DFT results

- delafossite silver indium oxide: HSE06@PBE calculated band gap 1.51 eV [experiment: band gap 1.9 eV (α, delafossite)]
- monoclinic FeMnO7V2 (C2, monoclinic): HSE calculated band gap 1.00 eV
- LaRhGe3 (I4mm), +1.2% biaxial strain in the (110) plane: GGA-PBEsol calculated band gap 0.00 eV [experiment: unstrained LaRhGe3 (I4mm): band gap 0 eV (a metal, no gap)]
- hcp Hf (P63/mmc), -0.75% biaxial strain in the (10-10) plane: r²SCAN calculated band gap 0.00 eV [experiment: unstrained Hf (hcp, P63/mmc): band gap 0 eV (a metal, no gap)]
- monoclinic ordered Sn0.25Si0.75S2 (C2, monoclinic): HSE calculated band gap 3.36 eV
- tetragonal LuO6Pb2Ta (P4/mmm, tetragonal): GGA-PBEsol calculated band gap 1.01 eV
- tetragonal HgPb4Rh (I422, tetragonal), under uniaxial strain of -0.75% in the [100] direction: GGA-PBE calculated band gap 0.00 eV
- trigonal BaO3Sr2 (P-3m1, trigonal), P-3m1 ordering, 17% unlike pairs: r2SCANh calculated band gap 3.61 eV
- orthorhombic HfO6Sr2Zr (Amm2, orthorhombic), at p = 12 GPa: HSE06@PBE calculated band gap 5.47 eV
- tetragonal BaO8SrW2 (I-4, tetragonal): LAK calculated band gap 4.95 eV
- trigonal ordered Ga0.75Al0.25As (P3m1, trigonal): HSE06@PBE calculated band gap 1.11 eV [experiment: Ga0.75Al0.25As (alloy, F-43m): band gap 1.81 eV (film, 300 K, direct, reflectivity)]
- cubic magnesium oxide (Fm-3m, cubic): GLLB-SC calculated band gap 8.40 eV [experiment: band gap 7.7 eV (direct, optical)]
- tetragonal BST50 (P4/mmm, tetragonal): PBEsol+U calculated band gap 2.10 eV [experiment: Ba0.5Sr0.5TiO3 (alloy, Pm-3m): optical gap 3.2 eV (film, spin-coated at 8000 rpm on Si, annealed at 850 C, Tauc plot from reflectance)]
- monoclinic C2HfSi (Cm, monoclinic), under biaxial strain of -3% in the (001) plane, other dimensions fixed: DFT-LDA calculated band gap 0.00 eV
- orthorhombic AlAsGa3P2Sb (Amm2, orthorhombic): WC calculated band gap 0.45 eV
- hexagonal C3N3Ru2Ta4 (P-62m, hexagonal), (10-10)-plane biaxial strain: -3%: GGA-PBEsol calculated band gap 0.00 eV
- orthorhombic Br5ClCs2Pb2 (Fmm2, orthorhombic), (010)-plane biaxial strain: -2.4%: PBE0@PBE calculated band gap 2.87 eV
- monoclinic GaN4Sc2Y (Cm, monoclinic), at p = 8 GPa: GGA-PBEsol calculated band gap 0.47 eV
- tetragonal Al3AsSb2 (I-4m2, tetragonal): GGA-PBE calculated band gap 0.88 eV
- orthorhombic O9SnSr3Zr2 (Cmmm, orthorhombic), at p = 12 GPa: vdW-DF-C09 calculated band gap 3.91 eV
- tetragonal CuRe (P4/mmm, tetragonal): GGA-PBE calculated band gap 0.00 eV
- halite (sodium chloride): r2SCAN+rVV10 calculated band gap 6.05 eV [experiment: band gap 8.6 eV (298 K)]
- M'-gadolinium tantalate: HSE (remark: doubtful: the step to a band edge, which was taken from another method's bands, may not hold here) calculated band gap 5.60 eV
- monoclinic ordered Mg0.5Zn0.5O (Cm, monoclinic): GW (G0W0@PBE) calculated band gap 3.73 eV [experiment: Mg0.5Zn0.5O (alloy): band gap 4.5 eV (film, metastable solid solution)]